DFT-PBEsol predicts that AlBAs2 (P-4m2) has a volume of 18 Å³ per atom.
DFT-PBEsol predicts that Mg3Sb2 (#164) (2 GPa) has a volume of 25 Å³ per atom. In the lab, Mg3Sb2 (P-3m1) at ambient pressure shows a volume of 26.18 Å³/atom (diffraction).
PET-MAD-S 1.6+D3(BJ) (machine-learned potential) predicts that MgGeN2 (#166) (under biaxial strain of +1.5% in the (0001) plane) has a volume of 9 Å³ per atom.
DFT (LDA) predicts that zircon-type LuVO4 has a volume of 12 Å³ per atom. In experiments on it, the volume is 12.80 Å³/atom (298 K, diffraction).
DFT-PBEsol gives half-Heusler ScNiBi (#216) a volume of 20 Å³ per atom.
DFT-PBE gives Cu (16 GPa) a volume of 11 Å³ per atom. As measured, Cu (Fm-3m) at ambient pressure has a volume of 11.81 Å³/atom (diffraction).
rSCAN gives AlB2-type YB2 a volume of 12 Å³ per atom. In experiments on YB2 (P6/mmm), the volume is 11.98 Å³/atom (diffraction).
DFT-PBEsol predicts that ZnS (P63/mmc) has a volume of 16 Å³ per atom. As measured, ZnS (P63mc) has a volume of 19.81 Å³/atom (diffraction).
PET-OMat-S (machine-learned potential) gives SnS2 (#122) (remark: doubtful: it relaxed to a cell whose proportions differ from the given one's by over 8%) a volume of 31 Å³ per atom.
DFT (LDA) predicts that rhombohedral Bi (#166) (1 GPa) has a volume of 33 Å³ per atom. When Bi (R-3m) at ambient pressure is measured, the volume is 35.39 Å³/atom (diffraction).
DFT-PBEsol gives Al2AsSb (#115) a volume of 26 Å³ per atom.
PET-OMAD-S (machine-learned potential) predicts that AlN (-1.5% uniaxial deformation along [11-20]) has a volume of 10 Å³ per atom. When unstrained AlN (P63mc) is measured, the volume is 10.43 Å³/atom (diffraction).
DFT-PBEsol predicts that Pt2CuIn (#123) has a volume of 15 Å³ per atom.
GFN1-xTB (tight binding) predicts that In2PAs (R-3m) has a volume of 20 Å³ per atom.
DFT-PBEsol predicts that zinc-blende AlP (F-43m) has a volume of 20 Å³ per atom.
DFT-PBE predicts that NbAl (#164) has a volume of 17 Å³ per atom.
PET-OMAD-S (machine-learned potential) predicts that Sr2SeS (#123) has a volume of 28 Å³ per atom.
DFT-r2SCAN gives CaGaSiH (#156) (under biaxial strain of -3% in the (0001) plane) a volume of 16 Å³ per atom. Experimentally, unstrained CaGaSiH (P3m1) has a volume of 17.26 Å³/atom (diffraction).
rigid-ion Morse (force field) predicts that Mg3ZnO4 (P4/mmm) (-0.8% biaxial strain in the (001) plane) has a volume of 9 Å³ per atom.
DFT-r2SCAN predicts that AuCu3-type YIn3 (#221) has a volume of 25 Å³ per atom. Measurements on YIn3 (Pm-3m) find a volume of 24.33 Å³/atom (diffraction).
PBE+D3(BJ) predicts that cubic SrF2 (#225) has a volume of 16 Å³ per atom. Experiment gives it a volume of 15.54 Å³/atom (diffraction).
DFT-PBEsol predicts that NaIn2 (#194) has a volume of 26 Å³ per atom.
PET-OMAD-S (machine-learned potential) predicts that ZrWAlC (#187) has a volume of 15 Å³ per atom.
LAK gives vacancy-ordered double perovskite Cs2ZrCl6 a volume of 31 Å³ per atom. In experiments on Cs2ZrCl6 (Fm-3m), the volume is 31.50 Å³/atom (diffraction).